Calculated properties

formula & space group & system & method & remark & result & expt. \\
\hline
cubic SrAg$_{5}$ & #216 & - & DFT-LDA & - & formation energy per atom -0.15 eV atom⁻¹ & - \\
cubic CoRu$_{7}$ & #225 & - & DFT (PBEsol) & - & DOS near E$_{F}$ (about ±0.2 eV) 1.019 states/eV per atom; isotropic shear modulus μ (Hill approximation) 207.8 GPa; aggregate Young's modulus Y (VRH) 516.1 GPa; elastic modulus C$_{11}$ 533.9 GPa; elastic modulus C$_{12}$ 233.1 GPa; elastic modulus C$_{44}$ 258.0 GPa & - \\
monoclinic ordered In$_{0.625}$Ga$_{0.375}$As & #6 & - & SCAN+rVV10 & doubtful: it includes the strain energy of another functional's geometry & energy relative to the Pmm2 ordering with 38% unlike pairs 4.070 meV per atom & - \\
cubic MgTe & #225 & +0.5% axial strain in the [001] direction & M11 & - & calculated band gap 5.86 eV & unstrained MgTe (phase not stated): band gap = 3.49 eV \\
tetragonal ordered LaBiO$_{2}$I$_{1.5}$Br$_{0.5}$ & #107 & - & optB88-vdW & - & formation energy per atom -2.28 eV atom⁻¹ & - \\
tetragonal Pt$_{6}$CdAl & #123 & - & r2SCAN meta-GGA & - & DOS near E$_{F}$ (about ±0.2 eV) 0.774 states/eV per atom; isotropic shear modulus μ (Hill approximation) 69.90 GPa; aggregate Young's modulus Y (VRH) 190.2 GPa; elastic modulus C$_{11}$ 282.8 GPa; elastic modulus C$_{12}$ 204.1 GPa; elastic modulus C$_{13}$ 193.6 GPa & - \\
trigonal NbW$_{3}$Se$_{7}$Te & #156 & -1.5% axial strain in the [1$\bar{1}$00] direction & r2SCAN meta-GGA & - & DOS near E$_{F}$ (about ±0.4 eV) 0.261 states/eV per atom & - \\
trigonal WSn$_{3}$S$_{2}$Se$_{6}$ & #156 & - & MGGAC & - & DOS near E$_{F}$ (about ±0.4 eV) 0.092 states/eV per atom & - \\
CoCu5Pd3 & Imm2 & at 20 GPa & TM & doubtful: the cells may be in different spin or electronic states, so their differences needn't come from the stated change & net magnetic moment μ 0.23 μB per atom & - \\
monoclinic Ba$_{2}$BiSb$_{3}$Se$_{8}$ & #8 & - & MACE-MPA-0+D3(BJ) (machine-learned potential) & - & atomic volume 30.2 Å^3/atom & - \\
orthorhombic WCoFe$_{6}$ & #69 & - & DFT (PBEsol) & doubtful & calculated band gap 0.00 eV & - \\
Sc5Ga3N8 & Cmmm & - & RPA@r²SCAN & - & energy per atom referenced to the P2/m atomic arrangement 8.426 meV per atom & - \\
rhombohedral Pb$_{3}$CdS$_{2}$Se$_{2}$ & #160 & -0.75% equibiaxial strain in (11$\bar{2}$0) & vdW-DF-cx & - & atomic volume 26.0 Å^3/atom & - \\
CaNi3CuB & P6/mmm & - & SevenNet-0 (machine-learned potential) & - & isotropic shear modulus μ (Hill approximation) 45.39 GPa; aggregate Young's modulus Y (VRH) 121.2 GPa; elastic modulus C$_{11}$ 168.8 GPa; elastic modulus C$_{12}$ 82.20 GPa; elastic modulus C$_{13}$ 98.81 GPa; elastic modulus C$_{33}$ 215.2 GPa & - \\
rhombohedral HgAg$_{4}$As$_{2}$ & #166 & - & HSE06 hybrid DFT & - & DOS near E$_{F}$ (about ±0.2 eV) 0.222 states/eV per atom & - \\
cubic ZnIr$_{2}$Ge & #225 & - & vdW-DF2 & - & DOS near E$_{F}$ (about ±0.2 eV) 0.337 states/eV per atom; avg. Fermi velocity v$_{F}$ 3.547 10⁵ m/s; isotropic shear modulus μ (Hill approximation) 26.96 GPa; aggregate Young's modulus Y (VRH) 76.33 GPa; elastic modulus C$_{11}$ 182.9 GPa; elastic modulus C$_{12}$ 134.4 GPa & - \\
rhombohedral BiOF & #166 & - & rVV10 & - & atomic volume 15.8 Å^3/atom & BiOF (P4/nmm): volume = 14.66 Å³/atom (diffraction) \\
monoclinic Rb$_{2}$TiBr$_{4}$I$_{2}$ & #12 & - & DFT (PBEsol) & - & softest optical mode frequency at q = 0 (negative if unstable) 12.23 cm-1 & - \\
monoclinic ordered MgGeAs$_{1.5}$P$_{0.5}$ & #5 & - & MACE-MPA-0 (machine-learned potential) & - & formation energy per atom -0.28 eV atom⁻¹ & - \\
tetragonal Fe$_{7}$Pt & #139 & - & r2SCAN meta-GGA & - & net magnetic moment μ 2.48 μB per atom & - \\
chalcopyrite CdGeAs$_{2}$ & - & - & r2SCAN meta-GGA & - & formation energy per atom -0.16 eV atom⁻¹ & formation enthalpy = -64.8 kJ/mol \\
trigonal ZrTaNb & #156 & -3.6% equibiaxial strain in (0001) & r2SCAN meta-GGA & - & DOS near E$_{F}$ (about ±0.2 eV) 1.194 states/eV per atom; avg. Fermi velocity v$_{F}$ 3.218 10⁵ m/s; E$_{strain}$ 35.27 meV per atom; ⟨σ$_{∥}$⟩ (tension positive) -7.740 GPa & - \\
Ni3S & C2/m & at 15 GPa & SOGGA & - & atomic volume 10.5 Å^3/atom & - \\
MnAg2 & C2/m & +1.5% biaxial strain in the (010) plane & mBEEF & - & calculated band gap 0.00 eV & - \\